{"compound": "orpiment (arsenic(III) sulfide)", "method": "revPBE", "remark": "it relaxed far from the starting structure", "a [Å]": 5.007, "unit-cell edge length b [Å]": 14.432, "lattice parameter c [Å]": 12.396, "∠(a, c) [deg]": 113.74, "experimental value": "a = 4.263, b = 9.606, c = 12.184 Å (monoclinic alpha (orpiment), 300 K, P21/c setting, synchrotron powder XRD, on the paper's own axes)"}
{"compound": "La10OSe14", "space_group": "I4_1/acd", "method": "PBEsol", "a [Å]": 15.759, "lattice parameter c [Å]": 20.824, "experimental value": "a = 15.888, c = 21.014 Å (153 K, diffraction)"}
{"compound": "La5Si3", "space_group": "I4/mcm", "method": "PBE", "a [Å]": 8.014, "lattice parameter c [Å]": 13.914, "experimental value": "a = 7.976, c = 14.107 Å (diffraction)"}
{"compound": "ReCl3 (rhenium(III) chloride)", "space_group": "R-3m", "method": "rev-vdW-DF2", "a [Å]": 10.231, "lattice parameter c [Å]": 20.405, "experimental value": "a = 10.27, c = 20.37 Å"}
{"compound": "Cs2HgSe2", "space_group": "Pbam", "method": "r2SCAN", "a [Å]": 8.344, "unit-cell edge length b [Å]": 10.469, "lattice parameter c [Å]": 4.809, "experimental value": "a = 8.185, b = 10.33, c = 4.711 Å (single crystal, 100 K, single-crystal X-ray diffraction, on the paper's own axes)"}
{"compound": "mullite-type PbAlO(BO3)", "method": "vdW-DF3-opt2", "a [Å]": 6.833, "unit-cell edge length b [Å]": 5.769, "lattice parameter c [Å]": 8.200, "experimental value": "a = 6.921, b = 5.713, c = 8.021 Å (295 K, powder neutron diffraction, on the paper's own axes)"}
{"compound": "KCl (potassium chloride)", "method": "RPBE", "a [Å]": 6.582, "experimental value": "a = 6.29 Å (300 K)"}
{"compound": "FeB-type MnB", "space_group": "Pnma", "method": "PBEsol", "a [Å]": 5.364, "unit-cell edge length b [Å]": 2.963, "lattice parameter c [Å]": 4.069, "experimental value": "a = 5.58, b = 2.98, c = 4.15 Å (room-temperature XRD, on the paper's own axes)"}